First-principles data

formula, symmetry, system, theory, remark, result, observed
Ti2HgBr4, "C2/m, No. 12", -, PBEsol, -, calculated minimum direct band gap 0.284 eV, -
(001) BaMoO4 surface, "P21/m, No. 11", slab thickness = 14.9 Å, r2SCAN, -, calculated minimum direct band gap 4.413 eV, bulk BaMoO4 (I41/a): band gap = 4.43 eV (Urbach fit of absorption edge)
GeS, "P3m1, No. 156", "freestanding sheet, 3 layers thick", HSE06, -, calculated minimum direct band gap 1.612 eV, "bulk GeS (Pnma): smallest direct gap = 1.7 eV (single crystal, 20 K, photoreflectance)"
BaCu2Se2, "Pnma, No. 62", -, HSE06, -, calculated minimum direct band gap 1.730 eV, "band gap = 1.8 eV (powder, 295 K, diffuse reflectance)"
Ag2S3, Fdd2, "(010) surface, 12.3 Å film", HSE06, -, calculated minimum direct band gap 2.511 eV, -
(10-10) KRhSe2 surface, "P-3m1, No. 164", slab thickness = 13.2 Å, LAK, -, calculated minimum direct band gap 0.903 eV, -
ordered Mg2Si0.25Sn0.75, -, "thin (111)-oriented layer, about 12 Å thick, with cadmium in place of the outermost magnesium", HSE06, -, calculated minimum direct band gap 0.281 eV, -
(101) AgPbSeF surface, "P4/nmm, No. 129", slab thickness = 11.2 Å, HSE06, -, calculated minimum direct band gap 1.818 eV, -
(110) HgZnSSe surface, "P2221, No. 17", slab thickness = 12.2 Å, r2SCAN, -, calculated minimum direct band gap 1.394 eV, -
(010) RaAg2SnS4 surface, "I222, No. 23", slab thickness = 3.6 Å, PBEsol, -, calculated minimum direct band gap 2.042 eV, -
(100) ordered Ba0.5Ca0.5Te2 surface, "P4/nbm, No. 125", slab thickness = 13.8 Å, HSE06, -, calculated minimum direct band gap 1.755 eV, -
tetragonal scheelite BiVO4, I41/a, -, HSE06, -, calculated minimum direct band gap 3.490 eV, -
(001) Ag4TeO5 surface, "I4/m, No. 87", slab thickness = 3.9 Å, HISS, -, calculated minimum direct band gap 2.375 eV, -
MgAgCl3, P21/m, -, HSE06, -, calculated minimum direct band gap 4.330 eV; direction-averaged hole mass mh (harmonic mean) 1.777 m₀, -
(11-20) ilmenite-type CaSnO3 surface, -, slab thickness = 11.0 Å, HSE06, -, calculated minimum direct band gap 3.973 eV, -
(100) SrMoO4 surface, "Cmcm, No. 63", slab thickness = 11.4 Å, PBEsol, -, calculated minimum direct band gap 4.010 eV, -
(11-20) Ca2Au2PSb surface, "P3m1, No. 156", slab thickness = 8.9 Å, HSE06, -, calculated minimum direct band gap 1.205 eV, -
(001) beta-CsBiS2 surface, "P21/c, No. 14", slab thickness = 3.6 Å, HSE06, -, calculated minimum direct band gap 2.948 eV, "bulk CsBiS2 (β, CsSbS2 type, P21/c): band gap = 1.43 eV"
(010) BaScAuSe3 surface, "P21/m, No. 11", slab thickness = 4.1 Å, HSE06, -, calculated minimum direct band gap 2.606 eV, -
Mg2SeI2, "P-3m1, No. 164", "freestanding sheet, 1 ML", optB86b-vdW, -, calculated minimum direct band gap 3.029 eV, -
SrS2, C2/c, "(010) surface, 11.2 Å film", HSE06, -, calculated minimum direct band gap 2.395 eV, -
Ga5N2PAs2, R3m, "(11-20) surface, 5.5 Å film", HSE06, doubtful: the cell's symmetry or starting geometry may have kept it from a lower structure, calculated minimum direct band gap 1.256 eV, -
(101) LaRhAsF surface, "P4/nmm, No. 129", slab thickness = 3.6 Å, HSE12s, -, calculated minimum direct band gap 0.839 eV, -
(100) PbSnSe2 surface, "P4/nmm, No. 129", slab thickness = 6.5 Å, HSE06, -, calculated minimum direct band gap 1.099 eV, -